Compound, Space group, System, Method, Remark, Result, measured
Ga4PN2Sb, No. 6, -, vdW-DF3-opt1, -, theoretical band gap 0.00 eV, -
Sn5S2Se2Te, R3m, -, HSE06, -, V/N 27.5 Å3/atom, -
Heusler NbCo2Al, No. 225, -, HSE06, -, V/N 13.2 Å3/atom, -
Sc2YAl2N5 (scandium yttrium aluminum nitride), No. 166, -, PBEsol, -, bulk modulus 213 GPa, -
Zr6BSi2, No. 189, at the lattice parameters of Ti6BSi2, r2SCAN, -, electron-phonon resistivity at 300 K 68.0 μΩ·cm, -
Cd3HgSe2Te2, P3m1, -, vdW-DF2, -, V/N 36.2 Å3/atom, -
intermetallic TaPd, No. 129, -0.8% strain applied along the [100] axis, EAM (force field), -, min. optical phonon freq. at Γ (imag. as negative) 113.4 cm-1, -
RbGaPH, No. 186, -, LDA, doubtful: it includes the strain energy of another functional's geometry, E_f -0.43 eV atom⁻¹, -
In3GaSbAs3, No. 38, biaxially strained by +1.2% in the (100) plane, HSE06, -, V/N 29.0 Å3/atom, -
Sn2Si3C4Ge, No. 156, -, LAK, doubtful: it includes the strain energy of another functional's geometry, E_f 0.52 eV atom⁻¹, -
GeSiC, No. 156, -, GFN1-xTB (tight binding), -, D(E) averaged from about 0.2 eV below to about 0.2 eV above E_F 0.178 states/eV per atom, -
Hg4AsP7, No. 1, -, HISS, -, mixing enthalpy with respect to Pna21 HgP2 and Pna21 HgAs2 8.841 meV atom⁻¹, -
CaBiSbTiO6, No. 146, -, rev-vdW-DF2+U, -, hole conductivity effective mass (directional harmonic mean) 3.499 m0, -
In4As3Sb, No. 38, -, r2SCAN, -, cell length a 4.399 angstrom; b-axis length 8.820 angstrom; c-axis length 12.45 angstrom; crystallographic density D_x 5.541 g/cm^3; mean nearest-neighbour distance 2.669 angstrom, -
LaY2Cu3O6 (lanthanum yttrium copper oxide), No. 12, -, M06-SX, -, theoretical band gap 4.24 eV, -
HgGa4P4Te, No. 160, biaxially strained by -1.2% in the (0001) plane, PBEsol, -, "D(E) averaged from about 0.2 eV below to about 0.2 eV above E_F 0.115 states/eV per atom; energy difference ΔE with respect to the unstrained lattice 2.749 meV atom⁻¹; average in-plane normal stress (+ tensile, − compressive) -1.602 GPa", -
intermetallic ZnIn2, No. 140, -, PBEsol, -, E_f 0.03 eV atom⁻¹, -
intermetallic BaPtZn, No. 194, "uniaxial [11-20] strain of +2%, laterally clamped", PET-OMat-S (machine-learned potential), -, energy difference ΔE with respect to the unstrained lattice 2.490 meV atom⁻¹; longitudinal stress in uniaxial tension (+) or compression (−) 1.474 GPa, -
intermetallic VNi6Cd, No. 123, -, PET-OMat-S (machine-learned potential), -, bulk modulus 175 GPa, -
gamma-InSe, -, "+2.25% shear, axes [1-100] and [11-20]", HSE06+D3, without LO-TO splitting, highest phonon wavenumber at q = 0 (without LO–TO splitting) 230 cm-1, "unstrained InSe (gamma (layered), R3m): highest zone-centre phonon = 227 cm⁻¹ (Raman)"
In2AlSbAs2, P3m1, -, PET-MAD-S 1.6 (machine-learned potential), -, E_f -0.35 eV atom⁻¹, -
intermetallic VRuPtAu, No. 47, biaxially strained by -3% in the (100) plane, SOGGA, -, magnetic moment 0.12 μ_B/atom, -
LiCu2BiS4, I-42m, -, HSE06, without LO-TO splitting, highest phonon wavenumber at q = 0 (without LO–TO splitting) 379 cm-1, -
intermetallic Ti2NiPt, No. 99, -, r2SCAN, -, crystallographic density D_x 9.823 g/cm^3; mean nearest-neighbour distance 2.549 angstrom; cell length a 3.209 angstrom; c-axis length 5.738 angstrom; mean bond length between the Pt site and its 9 nearest neighbours 2.689 angstrom, -